Calculated properties

r²SCAN predicts that IrCo2NiGa4 intermetallic (R-3m) has a net magnetic moment of 0.3 μB per atom.
LDA predicts that B20 manganese silicide has a net magnetic moment of 0.4 μB per atom. In the lab, it shows a saturation moment per atom of 0.2 μB (cubic B20, single crystal, SQUID magnetometry).
GGA-PBEsol gives the cobalt aluminum fluoride CoAlF6 (R-3) a net magnetic moment of 0.5 μB per atom.
r²SCAN gives GdRhGa intermetallic (Cmcm) a net magnetic moment of 2.5 μB per atom.
GGA-PBEsol predicts that CoPd4In3 (P2/m) (+0.8% biaxial strain in the (001) plane) has a net magnetic moment of 0.0 μB per atom.
GGA-PBEsol gives the sodium lithium chromium oxide NaLi2CrO4 (I-42m) (under 2.5 GPa) a net magnetic moment of 0.1 μB per atom.
SOGGA predicts that FeIr2Zn (P4/mmm) (remark: not the ground state) has a net magnetic moment of 0.4 μB per atom.
r²SCAN predicts that Cr5Ir intermetallic (P4/mmm) (under 2 GPa) (remark: doubtful) has a net magnetic moment of 0.4 μB per atom.
HSE gives the potassium cobalt selenide KCo2Se2 (I4/mmm) a net magnetic moment of 0.9 μB per atom.
TASK gives C8H32B6CrO2 (P2_1/c) (under 3 GPa) (remark: not the ground state; doubtful: the run may have ended in a false, metastable or unconverged electronic or spin state) a net magnetic moment of 0.0 μB per atom.
PBEsol+SOC gives manganic oxide (R-3) (-3% isotropic strain within the (0001) plane) a net magnetic moment of 1.6 μB per atom.
LDA gives cubic VBaO3 ([111] axis strained uniaxially by +1.5%) (remark: doubtful) a net magnetic moment of 0.0 μB per atom.
HSE gives Fe2Pd3Ni3 intermetallic (Pmmm) (-2% isotropic strain within the (001) plane) a net magnetic moment of 1.3 μB per atom.
BLYP gives Sr2FeNbO6 (C2/m) (remark: not the ground state) a net magnetic moment of 0.5 μB per atom.
GGA-PBEsol predicts that Os4FeGa5 intermetallic (P4/mmm) has a net magnetic moment of 0.1 μB per atom.
v2-sregTM gives CoAgAu5 (R3m) (spins ferromagnetic) a net magnetic moment of 0.3 μB per atom.
HSE gives manganese aluminium boride MAB phase ([001] axis strained uniaxially by -2%) a net magnetic moment of 0.2 μB per atom.
r²SCAN predicts that the magnesium vanadium oxide MgVO3 (Cmcm) (-3% isotropic strain within the (010) plane) has a net magnetic moment of 0.2 μB per atom.
LDA predicts that the manganese gold cobalt germanide MnAuCoGe (F-43m) (lattice parameters set to MnRhCoGe values) has a net magnetic moment of 0.9 μB per atom.
r²SCAN gives RuPd8 intermetallic (I4/mmm) (remark: doubtful: two programs disagree under PBEsol) a net magnetic moment of 0.7 μB per atom.
LDA predicts that Tl2PdIr2FeTi2 (P-4m2) (lattice parameters set to Ti2FeIr2PdAl2 values) has a net magnetic moment of 0.1 μB per atom.
HSEsol predicts that D019 Co3W (P6_3/mmc) has a net magnetic moment of 0.6 μB per atom.
rVV10+SOC gives RuF2Br2 (Cmmm) (remark: not the ground state) a net magnetic moment of 0.4 μB per atom.
GGA-PBEsol gives the strontium vanadium oxide SrVO3 (P2_1/m) a net magnetic moment of 0.2 μB per atom.
GGA-PBEsol predicts that MnPd4Pt intermetallic (C2/m) ((001) in-plane biaxial strain of +3%, no out-of-plane cell relaxation) has a net magnetic moment of 0.0 μB per atom.
rev-vdW-DF2 predicts that Sc2CuGeO5 (P3m1) has a net magnetic moment of 0.1 μB per atom.
r2SCAN+SOC predicts that VPt3 (Pm-3m) (remark: doubtful) has a net magnetic moment of 0.3 μB per atom. As measured, VPt3 (Pm-3m) has a saturation moment per atom of 0.0253 μB (Cu3Au type, atomically ordered).
GGA-PBEsol predicts that MnFe9CoPt intermetallic (I4/mmm) (I4/mmm-type order, 100% pairs of dissimilar atoms) has a net magnetic moment of 2.1 μB per atom.
LDA predicts that the cobalt nickel germanide Co5NiGe4 (Pm) has a net magnetic moment of 0.2 μB per atom.
GGA-PBEsol predicts that YTi2Co3 intermetallic (P4/mmm) (lattice parameters set to YHf2Co3 values) (remark: doubtful) has a net magnetic moment of 0.3 μB per atom.
HSE gives the barium iron lead oxide Ba2FePbO6 (Fm-3m) (under 12 GPa) (remark: not the ground state) a net magnetic moment of 0.4 μB per atom.
vdW-DF gives the calcium iron molybdenum oxide Ca2FeMoO6 (P4/mmm) a net magnetic moment of 0.3 μB per atom. Experiment gives Ca2FeMoO6 (P21/c) a net moment of 0.36 μB/atom (give or take 0.1, with Fe on 4% of the Mo sites, at 5 K, by SQUID magnetometry, on a polycrystal).